{"compound": "AsBiLaLu", "space_group": "No. 160", "system": "-1.5% biaxial strain in the (0001) plane", "method": "DFT (PBEsol)", "average volume per atom [A^3/atom]": 28}
{"compound": "As4B3Ga3Sb2", "space_group": "No. 156", "method": "PET-MAD-S 1.6 (machine-learned potential)", "heat of formation [eV/atom]": 0.1}
{"compound": "MnPd5As", "space_group": "P4/mmm", "system": "-1% biaxial strain in the (001) plane", "method": "PET-OMat-S (machine-learned potential)", "remark": "not the ground state", "average volume per atom [A^3/atom]": 16}
{"compound": "CdH6Sr2", "space_group": "No. 139", "method": "SevenNet-l3i5 (machine-learned potential)", "remark": "doubtful: it relaxed to a cell whose proportions differ from the given one's by over 8%", "wavenumber of the lowest-lying optical phonon at the Brillouin zone centre (negative if imaginary) [cm^-1]": 62.20}
{"compound": "O6Pb2PtZn", "space_group": "No. 146", "system": "R3 order with 40% unlike pairs", "method": "DFT (PBEsol)", "average volume per atom [A^3/atom]": 14}
{"compound": "InMg2O6Sb", "space_group": "No. 146", "method": "DFT (PBEsol)", "average volume per atom [A^3/atom]": 11}
{"compound": "CsRbMg2Bi2", "space_group": "P4mm", "method": "DFT (PBEsol)", "heat of formation [eV/atom]": -0.5}
{"compound": "α-V2O5", "space_group": "Pmmn", "system": "+0.75% shear strain between [010] and [001]", "method": "r2SCAN meta-GGA", "average distance from each atom to its closest neighbor [angstrom]": 1.697, "shortest V–neighbor distance in the first coordination shell [angstrom]": 1.590, "distance from vanadium to the furthest atom in its first coordination sphere [angstrom]": 2.033}
{"compound": "ordered Sn0.6Si0.4", "space_group": "No. 74", "method": "AM05", "calculated VBM–CBM gap [eV]": 0.0}
{"compound": "PbCdF4", "space_group": "P4/mmm", "method": "WC", "calculated min. direct gap [eV]": 3.581}
{"compound": "CoIn8La2", "space_group": "No. 123", "method": "r2SCAN meta-GGA", "elastic stiffness c33 [GPa]": 111.8, "elastic stiffness c44 [GPa]": 33.87, "Voigt-Reuss-Hill Poisson ratio ν_VRH": 0.260, "speed of sound (longitudinal, polycrystalline) [km/s]": 3.811, "shear sound speed (polycrystalline) [km/s]": 2.172, "θ_D^el [K]": 246.6}
{"compound": "Cr2Cu2S5Sr2Te", "space_group": "No. 6", "method": "DFT (PBEsol)", "remark": "without LO-TO splitting", "highest-frequency Γ mode without LO–TO splitting [cm^-1]": 319}
{"compound": "Ru2Y3Zn4", "space_group": "No. 12", "system": "+3% biaxial strain in the (001) plane", "method": "optB88-vdW", "electronic DOS in a window of about ±0.2 eV centered on the Fermi energy [states/eV per atom]": 0.645}
{"compound": "C20H18", "space_group": "No. 5", "system": "at 4.5 GPa", "method": "rVV10", "remark": "without LO-TO splitting", "highest-frequency Γ mode without LO–TO splitting [cm^-1]": 3151}
{"compound": "CsCl-type CoGa", "system": "at 20 GPa", "method": "HISS", "calculated VBM–CBM gap [eV]": 0.0}
{"compound": "InNi2", "space_group": "No. 62", "system": "+1% uniaxial strain along [001]", "method": "r2SCAN meta-GGA", "lattice parameter a [angstrom]": 5.305, "length of lattice vector b [angstrom]": 3.900, "unit-cell edge length c [angstrom]": 7.874, "ρ [g/cm3]": 9.468, "average distance from each atom to its closest neighbor [angstrom]": 2.564, "shortest In–neighbor distance in the first coordination shell [angstrom]": 2.548}
{"compound": "CoTa6W5", "space_group": "No. 71", "method": "r2SCAN meta-GGA", "K_0 [GPa]": 252}
{"compound": "CrPd2Au6", "space_group": "C2/m", "method": "PBEsol+DMFT", "largest lasting magnetic moment of any d shell in the paramagnetic regime [Bohr magnetons]": 4.378, "largest instantaneous d-electron local moment [Bohr magnetons]": 4.455}
{"compound": "Co7Pt", "space_group": "No. 225", "system": "+3% biaxial strain in the (001) plane, other dimensions held", "method": "PET-OMat-S (machine-learned potential)", "E(ε) − E(0) [meV per atom]": 25.43, "average in-plane stress (tensile positive) [GPa]": 11.16}
{"compound": "MgN5Sn4", "space_group": "No. 71", "method": "PET-MAD-S 1.6 (machine-learned potential)", "VRH shear modulus G [GPa]": 81.55, "Hill-averaged Young's modulus [GPa]": 208.3, "Voigt-Reuss-Hill Poisson ratio ν_VRH": 0.277, "speed of sound (longitudinal, polycrystalline) [km/s]": 6.004, "shear sound speed (polycrystalline) [km/s]": 3.334, "θ_D^el [K]": 471.6}
{"compound": "Cl6Fr2Te", "space_group": "No. 225", "system": "+1.6% biaxial strain in the (110) plane", "method": "DFT (PBEsol)", "median optical transition energy [eV]": 6.503, "E(ε) − E(0) [meV per atom]": 0.773, "average in-plane stress (tensile positive) [GPa]": 0.297}
{"compound": "AgBi4Pd3Sr2", "space_group": "No. 115", "method": "r2SCAN meta-GGA", "lattice parameter a [angstrom]": 4.813, "unit-cell edge length c [angstrom]": 11.30, "ρ [g/cm3]": 9.127, "average distance from each atom to its closest neighbor [angstrom]": 2.930}
{"compound": "CoCrTa2", "space_group": "No. 123", "method": "HSE06 hybrid DFT", "remark": "without LO-TO splitting", "highest-frequency Γ mode without LO–TO splitting [cm^-1]": 318}
{"compound": "MgMnNNi2", "space_group": "No. 123", "method": "DFT (PBEsol)", "electronic DOS in a window of about ±0.2 eV centered on the Fermi energy [states/eV per atom]": 0.661, "electron spin polarization in an energy window around E_F [%]": -2.07, "maximum local spin moment [Bohr magnetons]": 1.846, "magnetocrystalline anisotropy per atom (positive favours an easy axis over an easy plane) [meV per atom]": -0.023, "K_MCA (> 0 for an easy axis) [MJ/m³]": -0.334, "μ_orb of the most magnetic element [Bohr magnetons]": 0.051}
{"compound": "MnPdPt3", "space_group": "No. 44", "method": "DFT (PBEsol)", "remark": "not the ground state", "electronic DOS in a window of about ±0.2 eV centered on the Fermi energy [states/eV per atom]": 1.319, "electron spin polarization in an energy window around E_F [%]": 18.05, "maximum local spin moment [Bohr magnetons]": 3.658}
{"compound": "O5TiW", "space_group": "No. 26", "system": "+1.5% uniaxial strain along [100]", "method": "DFT (PBEsol)", "E(ε) − E(0) [meV per atom]": 1.353, "tension-positive uniaxial stress [GPa]": 2.088}
{"compound": "AsIn2O8V", "space_group": "No. 82", "method": "DFT (PBEsol)", "heat of formation [eV/atom]": -1.8}
{"compound": "P2PdSi", "space_group": "No. 46", "method": "DFT (PBEsol)", "average volume per atom [A^3/atom]": 18}
{"compound": "orthorhombic benzene (C6H6)", "system": "+1.5% biaxial strain in the (010) plane", "method": "r²SCAN+D3(BJ)", "lattice parameter a [angstrom]": 6.699, "length of lattice vector b [angstrom]": 7.201, "unit-cell edge length c [angstrom]": 9.365, "ρ [g/cm3]": 1.149, "average distance from each atom to its closest neighbor [angstrom]": 1.083, "shortest H–neighbor distance in the first coordination shell [angstrom]": 1.082, "measured": "C6H6 (Pbca): a = 6.914, b = 7.476, c = 9.563 Å (150 K, X-ray diffraction, on the paper's own axes)"}
{"compound": "WC-type tantalum mononitride", "method": "DFT (PBEsol)", "electronic DOS in a window of about ±0.2 eV centered on the Fermi energy [states/eV per atom]": 0.035}
{"compound": "SSe3TaV", "space_group": "No. 156", "system": "on the lattice of TaSnSSe3", "method": "DFT-LDA", "net magnetic moment μ [μB/atom]": 0.2}
{"compound": "NiIrCu6", "space_group": "P4/mmm", "method": "HSE06 hybrid DFT", "electronic DOS in a window of about ±0.2 eV centered on the Fermi energy [states/eV per atom]": 0.396}